First-principles data

crystal & space group & system & theory & remark & result & expt. \\
\hline
tetragonal CuNa2RbS2 & I4/mmm, #139 & - & WC & - & theoretical smallest direct gap 2.210 eV & - \\
monoclinic Ag3ScAs2O8 & C2/m, #12 & under 6 GPa & M06-2X & - & theoretical smallest direct gap 6.378 eV & - \\
tetragonal ordered Sn0.125Ge0.125Si0.75 & P-42m, #111 & - & LDA & doubtful: the gap is so narrow that the bands may be crossed or inverted & theoretical smallest direct gap 0.136 eV & - \\
rhombohedral RbSbTe2 & R3m, #160 & in the unit cell of KSbTe2 & r²SCAN & - & theoretical smallest direct gap 1.362 eV & - \\
rhombohedral NbLi3S3Te & R3m, #160 & (0001) plane strained biaxially by +2%, remaining dimensions unchanged & r²SCAN & - & theoretical smallest direct gap 2.774 eV & - \\
monoclinic TiIn2F6 & C2/m, #12 & - & TPSSh & - & theoretical smallest direct gap 2.192 eV & - \\
trigonal AlB2P3 & P3m1, #156 & - & HSE03 & doubtful & theoretical smallest direct gap 1.396 eV & - \\
rhombohedral boron phosphide (BP) & R-3m, #166 & - & PBEsol & - & theoretical smallest direct gap 2.338 eV & BP (F-43m): smallest direct gap 4.25 eV (film, photo- and electroreflectance) \\
monoclinic Tl2RbKO2 & Cm, #8 & -2.4% (010) biaxial strain & WC & - & theoretical smallest direct gap 1.673 eV & - \\
rutile tin dioxide & P42/mnm, #136 & shear strain of +3% between the [100] and [001] directions & r²SCAN & - & theoretical smallest direct gap 1.723 eV & unstrained SnO2 (rutile, P42/mnm): band gap 3.5 eV \\
orthorhombic GaSc2N3 & Immm, #71 & - & LDA & - & theoretical smallest direct gap 1.641 eV & - \\
orthorhombic Ba5OSe4 & Immm, #71 & - & PBEsol & - & theoretical smallest direct gap 1.878 eV & - \\
tetragonal zinc gallium selenide (ZnGa2Se4) & P-42m, #111 & - & PBEsol & - & theoretical smallest direct gap 1.212 eV & ZnGa2Se4 (defective stannite, I-42m): band gap 2.32 eV (single crystal, 298 K, optical absorption) \\
tetragonal BaLiP & P4/nmm, #129 & - & HSE03 & - & theoretical smallest direct gap 0.692 eV & - \\
LaPdSb & F-43m & - & WC & - & theoretical smallest direct gap 1.013 eV & - \\
monoclinic CuBaBSe3 & C2/m, #12 & under 6 GPa & DD-r2SCANH & - & theoretical smallest direct gap 1.543 eV & - \\
rhombohedral Al3GaBAs5 & R3m, #160 & (0001) plane strained biaxially by -2.25%, remaining dimensions unchanged & r²SCAN & - & theoretical smallest direct gap 0.608 eV & - \\
trigonal mercury(II) oxide (HgO) & P3221, #154 & under uniaxial strain of +2.4% in the [0001] direction, other dimensions fixed & HSE06+D3 & doubtful: two programs disagree under rVV10 & theoretical smallest direct gap 2.876 eV & - \\
In3Ga2AlP6 & C222 & on the lattice of In3Ga2AlAs6 & mBEEF & - & theoretical smallest direct gap 1.049 eV & - \\
triclinic HgAgLiSiSe3Te & P1, #1 & - & GW (G0W0@HSE06) & - & theoretical smallest direct gap 1.809 eV & - \\
InAlTe2 & Cm & - & GW (G0W0@r2SCAN) & - & theoretical smallest direct gap 1.047 eV & - \\
orthorhombic silicon carbide (SiC) & Imm2, #44 & under 15 GPa & optB88-vdW & - & theoretical smallest direct gap 1.796 eV & SiC (3C, F-43m) at ambient pressure: smallest direct gap 6.0 eV (298 K) \\
cubic IrNaK2H6 & Fm-3m, #225 & (110) plane strained biaxially by +1.6%, remaining dimensions unchanged & DSH & - & theoretical smallest direct gap 5.831 eV & - \\
BaPbF4 & P4/mmm & - & HSE06 & - & theoretical smallest direct gap 6.410 eV; hole mass (harmonic mean over directions) 2.350 m_e & - \\
orthorhombic Al2PBi & Pmc21, #26 & - & CAM-B3LYP & - & theoretical smallest direct gap 3.520 eV & - \\
monoclinic Ag2Y2Se3S & Cm, #8 & under 6 GPa & HISS & - & theoretical smallest direct gap 2.750 eV & - \\
tetragonal GaNaFr2Cl5F & I4mm, #107 & - & HSE06 & - & theoretical smallest direct gap 4.463 eV & - \\
monoclinic SnAl4O8 & C2/m, #12 & - & B3LYP & - & theoretical smallest direct gap 5.883 eV & - \\
monoclinic SnZrSr2O6 & Pm, #6 & - & r²SCAN & - & theoretical smallest direct gap 3.416 eV & - \\
tetragonal BiAgLi2S4 & I-42m, #121 & - & r²SCAN & - & theoretical smallest direct gap 0.757 eV & - \\
tetragonal germanium disulfide (GeS2) & P41212, #92 & - & HSE06 & - & theoretical smallest direct gap 3.364 eV & - \\
AlNbO4 & Cmmm & +3% uniaxial strain along [100] & r²SCAN & - & theoretical smallest direct gap 1.734 eV & - \\